DFT results

r²SCANh gives monoclinic NiP2 in C2/c a computed smallest direct band-gap energy Eg,dir of 1.19 eV. When it is measured, the band gap is 0.5 eV (monoclinic, polycrystal, thermal gap extrapolated to 0 K, resistivity vs temperature).

r²SCAN0 predicts that beta-Ga2Se3 in Cc has a computed smallest direct band-gap energy Eg,dir of 3.12 eV. In experiments on it, the band gap is 1.98 eV (β, 300 K, electrical).

DFT (LDA) predicts that fluorite calcium fluoride has a computed smallest direct band-gap energy Eg,dir of 7.65 eV. In experiments on it, the smallest direct gap is 12.1 eV (far-UV reflectance).

revPBE+D3 gives Bi2Sr2O5 in Pnma a computed smallest direct band-gap energy Eg,dir of 2.34 eV.

QSGW with the vertex gives ferroelectric lithium tantalate (based on the r2SCAN crystal structure) a computed smallest direct band-gap energy Eg,dir of 6.66 eV. Experiment gives LiTaO3 (R3c) a smallest direct gap of 4.9 eV (298 K).

HLE17 gives α-Sn2Hg3K2S8 (at the r2SCAN+rVV10 geometry) a computed smallest direct band-gap energy Eg,dir of 2.29 eV.

B3LYP gives manganese dibromide (MnBr2) in P-3m1 (remark: it relaxed far from the starting structure) a computed smallest direct band-gap energy Eg,dir of 4.74 eV. In the lab, MnBr2 (P-3m1) shows a band gap of 5.1 eV (film, 2 layers, 1.7 K, scanning tunnelling spectroscopy).

G0W0 from HSE06 predicts that Sn2Ga2S5 in Pna21 (based on the r2SCAN crystal structure) has a computed smallest direct band-gap energy Eg,dir of 2.85 eV.

CAM-B3LYP predicts that bismuth copper oxyselenide (BiCuOSe) in P4/nmm (based on the r2SCAN crystal structure) has a computed smallest direct band-gap energy Eg,dir of 3.69 eV.

LAK gives rhombohedral antimony triiodide a computed smallest direct band-gap energy Eg,dir of 2.53 eV. As measured, it has a band gap of 2.3 eV.

DD-RSH-CAM with spin-orbit coupling predicts that Rb4GeP4S12 in C2/c (at the r2SCAN+rVV10 geometry) has a computed smallest direct band-gap energy Eg,dir of 4.32 eV.

r²SCANh predicts that tetraiodosilane (SiI4) in Pa-3 has a computed smallest direct band-gap energy Eg,dir of 3.91 eV.

PBE0 predicts that PbVO5SeF in Pbca (based on the r2SCAN crystal structure) has a computed smallest direct band-gap energy Eg,dir of 4.80 eV.

optB86b-vdW predicts that cubic yttrium(III) oxide has a computed smallest direct band-gap energy Eg,dir of 4.18 eV. Experimentally, it has a band gap of 5.7 eV.

G0W0 from r²SCAN predicts that InKS2 in C2/c (at the r2SCAN+rVV10 geometry) has a computed smallest direct band-gap energy Eg,dir of 3.91 eV.

r²SCAN0 predicts that thallium vanadium sulfide (Tl3VS4) in I-43m (at the r2SCAN+rVV10 geometry) has a computed smallest direct band-gap energy Eg,dir of 3.61 eV. As measured, it has a band gap of 1.76 eV (cubic, photoconductivity).

PBE0 predicts that rock-salt chromium mononitride (based on the r2SCAN crystal structure) has a computed smallest direct band-gap energy Eg,dir of 2.54 eV.

DFT (r2SCAN) predicts that Pb2V2O11Se2 in P-1 has a computed smallest direct band-gap energy Eg,dir of 2.71 eV.

HSEsol predicts that NaOsO3 in Pnma has a computed smallest direct band-gap energy Eg,dir of 1.69 eV. Measurements on NaOsO3 (Pnma) find a band gap of 0.1 eV (extrapolated to 0 K, by optical conductivity).

LC-ωPBE predicts that Mo4Y2O15 in P21/c (based on the r2SCAN crystal structure) has a computed smallest direct band-gap energy Eg,dir of 10.38 eV.

G0W0 from r²SCAN gives caesium germanium iodide (CsGeI3) in R3m (at the r2SCAN+rVV10 geometry) a computed smallest direct band-gap energy Eg,dir of 1.44 eV. In experiments on CsGeI3 (R3m), the band gap is 1.63 eV.

r²SCANh predicts that SrSeO4 in P21/c (on the r2SCAN structure) has a computed smallest direct band-gap energy Eg,dir of 5.66 eV.

PBE0 predicts that chalcopyrite manganese germanium diarsenide (based on the r2SCAN crystal structure) has a computed smallest direct band-gap energy Eg,dir of 2.55 eV.

PBE0 predicts that silver orthoperiodate (Ag5IO6) in R-3c (based on the r2SCAN crystal structure) has a computed smallest direct band-gap energy Eg,dir of 1.88 eV. Experiment gives Ag5IO6 (R-3c) a band gap of 1.4 eV (optical).

DD-r²SCANH with spin-orbit coupling predicts that alpha-cadmium phosphide in P42/nmc (based on the r2SCAN crystal structure) has a computed smallest direct band-gap energy Eg,dir of 0.70 eV. When Cd3P2 (P42/nmc) is measured, the band gap is 0.5 eV.

hybrid DFT (HSE06) gives α-dibismuth trimolybdenum dodecaoxide a computed smallest direct band-gap energy Eg,dir of 4.02 eV. As measured, it has a band gap of 2.88 eV.

PBE0 predicts that BaLiB9O15 in R-3c (based on the r2SCAN crystal structure) has a computed smallest direct band-gap energy Eg,dir of 8.20 eV.

PBE0 predicts that xenotime erbium orthophosphate (remark: 4f levels left out) has a computed smallest direct band-gap energy Eg,dir of 8.84 eV.

DD-RSH-CAM with spin-orbit coupling predicts that spinel ZnGa2O4 in Fd-3m (on the r2SCAN structure) has a computed smallest direct band-gap energy Eg,dir of 6.02 eV.

HLE17 gives orthorhombic germanium monoselenide (at the r2SCAN+rVV10 geometry) a computed smallest direct band-gap energy Eg,dir of 1.42 eV. Experiment gives it a smallest direct gap of 1.21 eV (orthorhombic layered, 300 K, photoreflectance).

HSEsol gives K3B6O10Br in R3m a computed smallest direct band-gap energy Eg,dir of 6.61 eV.

RPBE predicts that cadmium chromium selenide spinel has a computed smallest direct band-gap energy Eg,dir of 0.67 eV. Experiment gives it a band gap of 1.3 eV (spinel, 298 K, approximate).